Simulation summary

compound; symmetry; system; theory; remark; result; measured
GeO; Imm2; at p = 2 GPa; r²SCAN+rVV10; -; theoretical direct band gap 2.371 eV; -
HfPtS3Se; Cm; -; rVV10; -; theoretical direct band gap 0.498 eV; -
Sn2Si3Ge5; R3m; +1.5% shear strain between [0001] and [1-100]; hybrid DFT (HSE06); -; "theoretical direct band gap 0.379 eV; total energy per atom referenced to zero strain 0.774 meV/atom; shearing stress 0.678 GPa"; -
GaAl4N5; I4/m; uniaxial strain ∥ [001]: +1.5%, transverse dimensions constant; AM05; -; theoretical direct band gap 3.614 eV; -
InGa2BAs4; R3m; -; HISS; doubtful; theoretical direct band gap 0.398 eV; -
Cd6S2Se3Te; P3m1; -; DFT (r2SCAN); -; theoretical direct band gap 0.392 eV; -
In3GaSe3S; R3m; -; HSE06+D3(BJ); -; "theoretical direct band gap 1.249 eV; harmonic mean of the directional hole effective masses 0.259 m0; G_VRH 19.63 GPa; Young's modulus (Voigt–Reuss–Hill average) 49.51 GPa; elastic stiffness constant C11 84.44 GPa; elastic stiffness constant C12 26.58 GPa"; -
Rb5NaSOTe; P4mm; -; GW (G₀W₀@HSE06); -; theoretical direct band gap 2.615 eV; -
BeZn2Se2Te; P3m1; -; rMS-RPBEl; -; theoretical direct band gap 1.614 eV; -
LaAgOSe; P4/nmm; -1% strain applied along the [001] axis; DFT (r2SCAN); -; theoretical direct band gap 1.679 eV; -
SiF4; I-43m; -; HSE06+D3; -; theoretical direct band gap 10.85 eV; -
In2Ge2S7; C2/m; -; HISS; doubtful: it relaxed to a cell whose proportions differ from the given one's by over 8%; "theoretical direct band gap 1.714 eV; harmonic mean of the directional hole effective masses 0.384 m0"; -
γ-CuI; F-43m; at 0.5 GPa; DFT (PBEsol); -; theoretical direct band gap 1.193 eV; CuI (F-43m) at ambient pressure: band gap 2.95 eV (298 K)
Zr3N4; R-3m; -; hybrid DFT (HSE06); -; theoretical direct band gap 2.105 eV; Zr3N4 (cubic (c-Zr3N4), I-43d): band gap 1.6 eV
GaAl2N3; Immm; -0.8% strain applied along the [010] axis; MN12-SX; -; theoretical direct band gap 4.628 eV; GaAl2N3 (alloy, P63mc): band gap 4.87 eV (film, optical transmittance and reflectance)
CdZn2S3; Cc; -; DFT (LDA); -; theoretical direct band gap 1.828 eV; -
KCaP; P4/nmm; -; DFT (r2SCAN); -; theoretical direct band gap 1.079 eV; -
LiScBr4; P2/m; -; HISS+SOC; -; theoretical direct band gap 4.108 eV; -
BiNO2F6; Cmmm; at p = 1.5 GPa; HSE06+D3; -; theoretical direct band gap 5.271 eV; -
Cs2PbBrI3; Immm; +0.8% biaxial strain in the (001) plane; DFT (LDA); -; theoretical direct band gap 1.816 eV; -
HfTiGe2O8; I-4; -; hybrid DFT (HSE06); -; theoretical direct band gap 4.363 eV; -
YBrCl2; P1; -; HSE06+D3; -; theoretical direct band gap 5.618 eV; -
In5Al2As4P3; R3m; -; HISS+SOC; -; theoretical direct band gap 1.261 eV; -
BePb2Sn3Te6; C2/m; -; DFT (r2SCAN); -; theoretical direct band gap 0.326 eV; -